With DFT (r2SCAN), we obtain for MgSnZnZr (space group No. 47) a volume per atom of 19.6 A^3/atom.
With DFT (r2SCAN), we obtain for CaCl6GeNa2 (space group No. 146) (at p = 0.5 GPa) a volume change of -1.639 %.
Calculations on Ca2Mn3As2O2 (space group I-4m2) with HISS yield a largest atomic spin magnetic moment of 4.443 μB.
Calculations on ferroelectric LN (space group No. 161) (+1.2% uniaxial deformation along [0001]) with optPBE-vdW yield an E(ε) − E(0) of 0.807 meV per atom and a stress along the uniaxial loading direction (positive for tension) of 2.242 GPa.
With DFT (r2SCAN), we obtain for C2HfNbTa (space group No. 44) (ε_biax = +2% in the (001) plane) a lowest optical-branch frequency at the BZ center (negative for an imaginary mode) of 116.0 cm-1.
Calculations on HfS3Se5Sn3 (space group No. 156) (+1.5% axial strain along [11-20] at fixed cross-section) with rVV10 (remark: without LO-TO splitting) yield a top zone-centre optical mode of 292 cm-1.
With DFT (PBEsol), we obtain for BiFrN2 (space group No. 227) (with the lattice vectors of FrNbN2) a lowest optical-branch frequency at the BZ center (negative for an imaginary mode) of -336.8 cm-1.
Calculations on CaCuLa2 (space group No. 123) with DFT-LDA (remark: doubtful) yield an average Fermi velocity of 2.338 10⁵ m/s.
With DFT (PBEsol), we obtain for IrGaAl2 (space group Cmcm) (on the lattice of CoGaAl2) an intrinsic resistivity at 300 K of 25.0 uOhm cm.
Calculations on AgHg2InS2Se2 (space group No. 42) with DFT (PBEsol) yield a formation energy of -0.30 eV atom⁻¹.
Calculations on Al3GaInSb5 (space group No. 44) with DFT (r2SCAN) (remark: without LO-TO splitting) yield a top zone-centre optical mode of 333 cm-1.
With DFT (PBEsol), we obtain for Co4Rh (space group No. 87) (ε_biax = +2% in the (001) plane) a magnetic moment of 1.51 Bohr magnetons per atom.
With AM05, we obtain for CsNaO4Os (space group No. 82) a volume per atom of 24.1 A^3/atom.
Measurements on NiSi (Pnma) find a volume of 12.10 Å³/atom (diffraction). With WC, we obtain for B20 nickel monosilicide (space group No. 198) a volume per atom of 11.2 A^3/atom.
In experiments on unstrained CdSe (P63mc), the thermal conductivity is 9 W/(m K) (295 K). With DFT (r2SCAN), we obtain for cubic cadmium selenide (space group No. 216) (ε_biax = -1% in the (110) plane) a lowest optical-branch frequency at the BZ center (negative for an imaginary mode) of 166.2 cm-1, an average lattice thermal conductivity at 300 K of 8.517 W/m-K and an average κL at 300 K (isotopically pure) of 8.856 W/m-K.
With DFT (r2SCAN), we obtain for ZrAgIn (space group Cmcm) a cell parameter a of 4.759 Å, a unit cell dimension b of 8.246 Å, a cell length c of 6.248 Å, a ρ of 8.503 g/cm³, a nearest-neighbor distance averaged over all atoms of 2.873 Å and an average nearest-neighbor distance around Ag (CN = 11) of 3.042 Å.
Calculations on Al3InTe4 (space group I-42m) with LAK (remark: doubtful: it includes the strain energy of another functional's geometry) yield a ΔE_mix vs. I4/mcm InTe and I4/mcm AlTe of 125.7 meV per atom.
Calculations on AgHfMoTi (space group No. 99) with WC yield an electronic density of states near the Fermi level (within about 0.2 eV) of 0.827 states/eV per atom and an average Fermi velocity of 3.663 10⁵ m/s.
Calculations on YAgSSe (space group Cmm2) with BEEF-vdW (remark: without LO-TO splitting) yield a top zone-centre optical mode of 281 cm-1.
Calculations on AgBaC2 (space group No. 123) with SevenNet-l3i5 (machine-learned potential) (remark: without LO-TO splitting) yield a top zone-centre optical mode of 562 cm-1.
With DFT-LDA, we obtain for Nb3O8Se (space group No. 12) an electronic density of states near the Fermi level (within about 0.4 eV) of 0.608 states/eV per atom.
Calculations on Li2O6TeTi (space group No. 225) with DFT-LDA (remark: doubtful: it includes the strain energy of another functional's geometry) yield a formation energy of -2.09 eV atom⁻¹.
With PBE0, we obtain for Ruddlesden-Popper Ba2ZrO4 (space group I4/mmm) a calculated direct gap Eg,dir of 5.538 eV.
Calculations on PtRh (space group No. 187) with AM05 yield a ρ0λ within the basal plane of 4.226 10⁻¹⁶ Ω m² and a ρ0λ along c of 3.426 10⁻¹⁶ Ω m².